DFT results

PBEsol+DMFT gives TiFe₃Al₂ (space group P4/mmm, #123) ((001) plane strained biaxially by -3.6%, remaining dimensions unchanged) a largest persistent d-electron local moment in the paramagnet of 0.606 μ_B, a maximum instantaneous local moment of a d shell of 1.710 μ_B and a quasiparticle mass renormalisation of 1.544.
DFT (LDA) predicts that C₃H₁₂AlN (space group R3m, #160) ((112̄0) plane strained biaxially by +3.6%, remaining dimensions unchanged) has a strain energy of 1.414 meV/atom and a mean in-plane stress (negative in compression) of 0.645 GPa.
WC predicts that TaRh (space group P4/nmm, #129) (remark: doubtful: it includes the strain energy of another functional's geometry) has a ΔHf of -0.40 eV/atom.
DFT-r2SCAN gives Sc₅HfN₆ (space group C2/m, #12) (uniaxially strained by -1.5% along [100]) a near-Fermi-level density of states (DOS, window half-width ≈ 0.4 eV) of 0.121 states/eV per atom, a strain energy of 3.590 meV/atom and a stress along the uniaxial loading direction (positive for tension) of -6.466 GPa.
mBJ predicts that In2Si2O7 (space group C2/m) (at 3 GPa) has a CBM effective mass of 0.45 mₑ.
DFT-r2SCAN predicts that NaCaYF₆ (space group P3, #143) has a V/N of 12.1 Å³ per atom.
PET-MAD-S 1.6 (machine-learned potential) predicts that LaPS (space group Pnma, #62) (uniaxially strained by -1.5% along [100]) has a V/N of 23.5 Å³ per atom.
sX-LDA gives PtTe (space group P4₂/m, #84) a calculated VBM–CBM gap of 0.00 eV. Measurements on PtTe (R-3m) find a band gap of 0 eV (a metal, no gap).
HSE12 gives C₂₀Br₁₄N₄ (space group P1̄, #2) (pressure: 3 GPa) a calculated minimum direct band gap of 2.197 eV.
DFT-PBEsol gives VTe (vanadium monotelluride) (space group Cmcm, #63) ((001) in-plane biaxial strain of +1%) a maximum site-projected spin moment of 1.808 μ_B, a strain energy of 1.179 meV/atom and a mean in-plane stress (negative in compression) of 0.965 GPa.
r2SCAN+rVV10 gives Hf₆NiBi₂ (space group P6̄2m, #189) a ΔHf of -0.33 eV/atom.
MACE-MPA-0 (machine-learned potential) predicts that Ti3NbFe (space group C2/m) (at 4 GPa) has a V/N of 15.2 Å³ per atom.